At the DFT (r2SCAN) level, ordered Ge₀.₁₂₅Si₀.₈₇₅ [C2/m, monoclinic] shows a lattice constant a of 25.33 Å, a lattice constant b of 3.866 Å, a lattice constant c of 6.691 Å, a density of 2.739 g/cm³, a mean distance to the nearest neighbour of 2.357 Å and a β of the conventional cell of 95.03 °.
According to MACE-MPA-0 (machine-learned potential), HfZrSi2O8 [I-4m2] (+1.5% biaxial strain in the (001) plane) (remark: without LO-TO splitting) has a top optical phonon of 944 cm⁻¹. Experiment gives unstrained HfZrSi2O8 (alloy, I41/amd) a highest zone-centre phonon of 1014 cm⁻¹ (Raman spectroscopy).
At the PET-OMat-S (machine-learned potential) level, HfTaSi₃Ge [Cm, monoclinic] (remark: without LO-TO splitting) shows a top optical phonon of 403 cm⁻¹.
According to DFT (LDA), TiO2 [P21/c] (on the lattice of HfO2) has a computed band gap of 2.45 eV. In the lab, unstrained TiO2 (anatase, I41/amd) shows a band gap of 3.2 eV (bulk value).
According to GFN1-xTB (tight binding), ordered Sn₀.₆₂₅Si₀.₃₇₅ [P3m1, trigonal] ((0001) plane strained biaxially by -0.75%) has an energy relative to the unstrained cell of 0.821 meV/atom and a mean in-plane stress, positive in tension of -0.579 GPa.
At the HSE06@PBE level, GeSi2N4 [Pm] shows a computed smallest direct gap of 5.146 eV.
At the DFT (PBEsol) level, ordered AlP₀.₂₅As₀.₅Sb₀.₂₅ [P3m1, trigonal] shows a volume of 23.8 Å³ per atom.
According to HSEsol, CuGaCr₂Se₆ [R3, rhombohedral] has a net moment of 0.45 μB per atom.
According to DFT (PBE), Pd₃HgCd₃Sn [Pm, monoclinic] ((100) plane strained biaxially by -1%) (remark: doubtful) has an energy relative to the unstrained cell of 2.229 meV/atom.
According to DFT (PBEsol), Sr2ZrRuO6 [P4/mmm] (remark: not the ground state; doubtful: a missing or small moment may come from starting with too little spin, or none) has a density of states within about 0.2 eV of the Fermi level of 0.400 states/eV per atom, a spin polarisation near the Fermi level of 11.09 % and a largest spin moment on one atom of 0.577 μB.
At the LDA+U level, Ba2ZrTiO6 [Amm2] (-1% uniaxial strain along [100]) shows a mean electron mass of 0.67 electron masses.
At the DFT (PBEsol) level, ordered In₀.₇₅Ga₀.₂₅Te [I422, tetragonal] ((001) plane strained biaxially by +0.75%) shows an energy relative to the unstrained cell of 0.477 meV/atom and a mean in-plane stress, positive in tension of 0.375 GPa.
At the DFT (PBE) level, GeSiCSn [R3m] (+1.5% shear strain between [1-100] and [11-20]) shows a density of states within about 0.2 eV of the Fermi level of 0.032 states/eV per atom, an energy relative to the unstrained cell of 0.910 meV/atom and a shear stress of 1.015 GPa.
At the DFT (PBE) level, beta-Ge₃N₄ [P6₃/m, hexagonal] (remark: doubtful) shows a hole mass (harmonic mean over directions) of 6.293 m_e.
According to DFT (PBE), SrCaRu2O6 [Fm-3m] has a net moment of 0.36 μB per atom.
At the DFT (LDA) level, Si3C5 [P-43m] shows a bulk modulus of 260 GPa.